Calculated properties

Crystal, Space group, Theory, Remark, ω_max(Γ) [cm^-1], experiment
ruthenium palladium germanide (RuPdGe2), "P2_1, monoclinic", SevenNet-0 (machine-learned potential), without LO-TO splitting, 245, -
zirconium nickel germanide (ZrNiGe2), "Pmn2_1, orthorhombic", PET-OMat-S (machine-learned potential), without LO-TO splitting, 269, -
BiSbSe2Te, "R3m, rhombohedral", PBE+D3(BJ), without LO-TO splitting, 181, "highest zone-centre phonon 186.6 cm⁻¹ (5 K, polarised Raman scattering)"
CaMnCoP2, I-4m2, PET-OMat-S (machine-learned potential), without LO-TO splitting, 417, -
CdZn4S5, R3m, Stillinger-Weber (force field), without LO-TO splitting, 463, -
BaYbPBr, R3m, PET-OMat-S (machine-learned potential), doubtful: it relaxed to a cell whose proportions differ from the given one's by over 8%; without LO-TO splitting, 276, -
Al2AsSb, "P3m1, trigonal", PET-OMAD-S (machine-learned potential), without LO-TO splitting, 344, -
mercury zinc telluride (Hg4ZnTe5), "I-4m2, tetragonal", DFT (PBE), without LO-TO splitting, 165, -
magnesium mercury sulfide (MgHgS2), "R3m, rhombohedral", PET-OMat-S (machine-learned potential), without LO-TO splitting, 316, -
lithium rhenium chloride (Li2ReCl6), "R-3, rhombohedral", MACE-MPA-0+D3(BJ) (machine-learned potential), without LO-TO splitting, 323, -
magnesium zinc oxide (MgZn5O6), "P31m, trigonal", DFT (PBEsol), without LO-TO splitting, 537, -
beryllium tin arsenide (BeSnAs2), "R3m, rhombohedral", DFT (PBE), without LO-TO splitting, 455, -
intermetallic NiCuAl3, "P3m1, trigonal", PET-OMat-S (machine-learned potential), without LO-TO splitting, 373, -
hafnium zirconium nitride (HfZrN2), "P-6m2, hexagonal", DFT (PBE), without LO-TO splitting, 631, -
zirconium titanium niobium nitride (ZrTiNbN3), "Imm2, orthorhombic", PET-OMAD-S (machine-learned potential), without LO-TO splitting, 583, -
HgZnSeTe, R3m, DFT (PBE), without LO-TO splitting, 165, -
Cs5RbCl6, P-3m1, MACE-MPA-0 (machine-learned potential), without LO-TO splitting, 147, -
sodium bismuth chloride (NaBiCl4), "C2/m, monoclinic", PET-OMAD-S+D3(BJ) (machine-learned potential), without LO-TO splitting, 248, -
intermetallic NiAgIn3, "P3m1, trigonal", PET-OMat-S (machine-learned potential), without LO-TO splitting, 189, -
SnSiO4, C2221, DFT (PBE), without LO-TO splitting, 1024, -
TiSiO4, Cmmm, DFT (PBEsol), without LO-TO splitting, 849, -
titanium molybdenum aluminum carbide (TiMoAlC), "P-3m1, trigonal", PET-MAD-S 1.6 (machine-learned potential), without LO-TO splitting, 631, -
Ti3Pt3Ge2Si, "I-4m2, tetragonal", PET-OMat-S+D3(BJ) (machine-learned potential), without LO-TO splitting, 344, -
tungsten molybdenum nitride (WMoN2), "Pnnm, orthorhombic", PET-OMAD-S (machine-learned potential), without LO-TO splitting, 635, -
Al4AsSb3, "R3m, rhombohedral", PET-OMAD-S (machine-learned potential), without LO-TO splitting, 345, -
tantalum niobium carbide (TaNbC), "P3m1, trigonal", DFT (PBEsol), without LO-TO splitting, 650, -
scandium aluminum oxide (ScAlO3), "R3c, rhombohedral", SevenNet-0 (machine-learned potential), without LO-TO splitting, 693, -
ZrPI, P3m1, PET-OMat-S+D3(BJ) (machine-learned potential), without LO-TO splitting, 299, -
MoAg, P21/m, EAM (force field), doubtful; without LO-TO splitting, 190, -
Au3AgIn, P3m1, PET-MAD-S 1.6 (machine-learned potential), without LO-TO splitting, 146, -
K5Ca2Bi3, I4/mmm, PET-OMAD-S (machine-learned potential), without LO-TO splitting, 168, -
intermetallic RuPt4, "Immm, orthorhombic", PET-OMat-S (machine-learned potential), without LO-TO splitting, 180, -